Task: estimate the r2SCAN+U result for MoSrO$_{2}$ (No. 123).
Answer: calculated E$_{g}$^dir 1.27 eV

Q: What does r²SCAN give for TiNF (No. 14) (non-spin-polarized)?
A: The calculated E$_{g}$^dir is 1.72 eV.

Q: What does HSE give for ZrYO$_{2}$N (No. 164)?
A: The calculated E$_{g}$^dir is 3.25 eV and the bandgap calculated with spin–orbit coupling (SOC) is 3.25 eV.

Q: What does HSE give for CoTlO$_{2}$ (No. 36)?
A: The calculated E$_{g}$^dir is 2.42 eV.

Q: What does r2SCAN+U give for BaMo$_{2}$P$_{4}$O$_{14}$ (No. 15)?
A: The calculated E$_{g}$^dir is 4.24 eV.

Task: estimate the HSEsol result for Sm$_{7}$Cs$_{3}$Te$_{12}$ (No. 31) (remark: 4f levels left out).
Answer: calculated E$_{g}$^dir 1.29 eV and bandgap calculated with spin–orbit coupling (SOC) 1.04 eV

Q: What does r²SCAN give for ZnTa2N4 (Fd-3m)?
A: The calculated E$_{g}$^dir is 0.56 eV.

Task: estimate the HSE result for MgCaSe$_{2}$ (No. 166).
Answer: calculated E$_{g}$^dir 3.68 eV

Q: What does HSE give for Tc$_{2}$MoZn$_{2}$N$_{6}$ (No. 1)?
A: The calculated E$_{g}$^dir is 0.67 eV.

Task: estimate the r2SCAN+rVV10 result for GaP$_{3}$N$_{6}$ (No. 2).
Answer: calculated E$_{g}$^dir 4.55 eV

Q: What does r2SCAN+rVV10 give for ScBiTe$_{3}$ (No. 11)?
A: The calculated E$_{g}$^dir is 1.16 eV.

Task: estimate the HSE result for hexagonal BiPO4 (P3121).
Answer: calculated E$_{g}$^dir 5.90 eV and bandgap calculated with spin–orbit coupling (SOC) 4.94 eV
In the lab, BiPO4 (P21/c) shows a band gap of 3.92 eV (powder, diffuse reflectance).

Q: What does r2SCAN+rVV10 give for AlMgPO (No. 36)?
A: The calculated E$_{g}$^dir is 2.83 eV.

Q: What does HSE give for WSn$_{4}$SiO$_{9}$ (No. 82)?
A: The calculated E$_{g}$^dir is 3.56 eV.

Q: What does HSE give for Li$_{2}$VPO$_{4}$F$_{2}$ (No. 62)?
A: The calculated E$_{g}$^dir is 3.45 eV, the mass per unit volume is 3.14 g/cm3 and the energy above the lowest-energy combination of other phases is 15 meV per atom.

Task: estimate the r²SCAN result for Mo$_{5}$MnTbS$_{8}$ (No. 1) (remark: 4f levels left out).
Answer: calculated E$_{g}$^dir 1.08 eV

Q: What does HSE give for Mn$_{2}$Bi$_{2}$O$_{3}$S$_{2}$ (No. 119)?
A: The calculated E$_{g}$^dir is 2.41 eV.

Task: estimate the HSE result for MgBe8P6 (P21/m).
Answer: calculated E$_{g}$^dir 1.51 eV

Task: estimate the r²SCAN result for ScSiO$_{3}$ (No. 15).
Answer: calculated E$_{g}$^dir 3.36 eV

Task: estimate the HSE result for Sr3Al2O6 (I4/mmm).
Answer: calculated E$_{g}$^dir 3.87 eV
When Sr3Al2O6 (Pa-3) is measured, the band gap is 6.3 eV.

Q: What does r2SCANh give for AlMgLiP$_{2}$ (No. 216)?
A: The calculated E$_{g}$^dir is 2.20 eV, the mass per unit volume is 2.10 g/cm3 and the energy above the lowest-energy combination of other phases is 44 meV per atom.

Q: What does r²SCAN give for HfAuNaO$_{3}$ (No. 2)?
A: The calculated E$_{g}$^dir is 2.68 eV.

Task: estimate the r2SCAN+U result for V$_{8}$Fe$_{11}$O$_{30}$ (No. 2).
Answer: calculated E$_{g}$^dir 0.52 eV

Q: What does r2SCAN0 give for CsPO$_{3}$ (No. 62)?
A: The calculated E$_{g}$^dir is 7.84 eV, the mass per unit volume is 3.58 g/cm3 and the energy above the lowest-energy combination of other phases is 11 meV per atom.